Computed values

| formula | symmetry | case | measured | functional | result |
|---|---|---|---|---|---|
| Ca<sub>2</sub>Cu<sub>3</sub>Zn<sub>2</sub> | Cmcm | - | - | r²SCAN+rVV10 | volume 18.2 Å3/atom |
| VS<sub>2</sub>Cl<sub>2</sub> (11-4) | P-1 | - | - | r²SCAN+D4 | surface energy per unit area 0.19 J/m^2 |
| FeCoSi (10-10) | P-3m1 | - | - | DFT (r2SCAN) | work function 5.03 eV |
| Mn<sub>3</sub>Sn<sub>2</sub>Ge | P6/mmm | Ar<sub>i</sub> | - | DFT (r2SCAN) | binding energy of an extra argon atom to the host lattice -3.83 eV; effective volume of one added argon atom 19.3 Å^3; change in total magnetic moment of the cell on adding one Ar atom 2.39 μ_B |
| Al2S3 | Cc | - | - | r²SCAN+rVV10 | volume 21.4 Å3/atom |
| MoTeSe | Pnma | - | - | r²SCAN+rVV10 | formation energy per atom -0.52 eV atom⁻¹ |
| InGa<sub>7</sub>N<sub>8</sub> (001) | Cm | - | - | r²SCAN+rVV10 | surface energy per unit area 1.95 J/m^2 |
| Ni7GeSi16 | Fm-3m | - | - | DFT (r2SCAN) | shear modulus 36 GPa; tensile modulus 100 GPa |
| KSrTbWO<sub>6</sub> | F-43m | - | - | DFT (r2SCAN) | crystal density 6.56 g/cm3; formation energy ΔE<sub>cp</sub> relative to the most competing phases 29 meV per atom |
| layered hexagonal MgMoN<sub>2</sub> | - | - | volume = 9.68 Å³/atom (298 K, diffraction) | DFT (r2SCAN) | volume 9.6 Å3/atom |
| Ti36In18CN17 | P-3m1 | no spin | - | DFT (r2SCAN) | volume 14.3 Å3/atom |
| YCu2ScTe4 | P3m1 | neutral Cu vacancy, Cu-rich | - | r²SCAN+rVV10 | formation energy -0.33 eV |
| W<sub>24</sub>Mo<sub>7</sub>Sb | Fm-3m | - | - | DFT (r2SCAN) | shear modulus 148 GPa; tensile modulus 383 GPa |
| Ag<sub>2</sub>Al<sub>2</sub>Te<sub>3</sub>S | C2 | - | - | hybrid DFT (HSE06) | calculated band-gap energy 2.13 eV |
| half-Heusler MgAuSn | F-43m | - | - | DFT (r2SCAN) | formation energy per atom -0.47 eV atom⁻¹ |
| β-LiAl (331) | Fd-3m | - | - | DFT (r2SCAN) | work function 3.55 eV |
| Ti<sub>63</sub>Bi | Fmm2 | - | - | DFT (r2SCAN) | crystal density 4.81 g/cm3; formation energy ΔE<sub>cp</sub> relative to the most competing phases 30 meV per atom; E<sub>coh</sub> 4.63 eV atom⁻¹; DOS(E<sub>F</sub>) 0.87 per eV per atom |
| Pt<sub>2</sub>Al<sub>3</sub> | P-3m1 | - | Pt2Al3 (phase not stated): density = 9.862 g/cm³ (phase stable below 1794 K, X-ray) | DFT (r2SCAN) | crystal density 9.82 g/cm3; formation energy ΔE<sub>cp</sub> relative to the most competing phases -59 meV per atom; E<sub>coh</sub> 5.51 eV atom⁻¹; DOS(E<sub>F</sub>) 0.17 per eV per atom |
| TaNbO<sub>4</sub> | P2<sub>1</sub> | - | - | HSEsol | calculated band-gap energy 1.04 eV |
| BaGe<sub>2</sub>P<sub>2</sub> (100) | P4<sub>2</sub>mc | terminated at a different atomic plane | - | r²SCAN+rVV10 | surface energy per unit area 1.12 J/m^2 |
| SrGa<sub>2</sub>Te<sub>4</sub> | Cccm | - | SrGa2Te4 (I4/mcm): band gap = 0.93 eV (powder, 295 K, diffuse reflectance) | QSGW with the vertex | QP energy gap at the vertex-corrected QSGW level 1.64 eV; smallest direct gap in vertex-corrected quasiparticle self-consistent GW 1.83 eV |
| Ca<sub>2</sub>Ga<sub>2</sub>O<sub>5</sub> (010) | Ima2 | - | - | DFT (r2SCAN) | r2SCAN energy change on adsorption of NH<sub>3</sub> without dissociation -1.48 eV |
| Ta<sub>4</sub>Nb<sub>2</sub>C<sub>5</sub> | C2/m | H<sub>i</sub> | - | DFT (r2SCAN) | binding energy of an extra hydrogen atom to the host lattice -0.15 eV; effective volume of one added hydrogen atom 0.0 Å^3; change in total magnetic moment of the cell on adding one H atom 0.00 μ_B |
| HfRhGe | Pnma | - | - | DFT (r2SCAN) | volume 16.3 Å3/atom |
| CdSb-type ZnAs | - | - | - | r²SCAN+D4 | formation energy per atom -0.20 eV atom⁻¹ |
| CuZn<sub>2</sub>GaTe<sub>4</sub> | I-42m | - | - | r²SCAN+rVV10 | shear modulus 27 GPa; tensile modulus 69 GPa |
| CaGeN | P-3m1 | - | - | DFT (r2SCAN) | formation energy per atom -0.76 eV atom⁻¹ |
| Ga<sub>2</sub>GeO<sub>5</sub> | Cmcm | - | - | DFT (r2SCAN) | shear modulus 81 GPa; tensile modulus 215 GPa |
| BeZnSi<sub>2</sub>P<sub>4</sub> | I-4 | - | - | HSE06 with spin-orbit coupling where it matters, at 300 K | hole density-of-states effective mass (HSE06) 0.99 m0 |
| Li6Bi2O7 | P21/c | - | - | DFT (r2SCAN) | magnetic moment 0.00 μB/atom |
| WCl<sub>2</sub> | Cmce | - | - | DFT (r2SCAN) | volume 26.9 Å3/atom |
| Hf<sub>2</sub>BeB<sub>3</sub> | Pmm2 | - | - | DFT (r2SCAN) | equilibrium crystal shape (ECS) elongation 1.04; flatness of the minimum-surface-energy crystal shape 1.003; average surface energy of the equilibrium crystal shape 3.10 J/m^2; formation energy of a 5 nm nanoparticle -0.616 eV atom⁻¹; equilibrium crystal shape (ECS) sphericity Ψ 0.94 |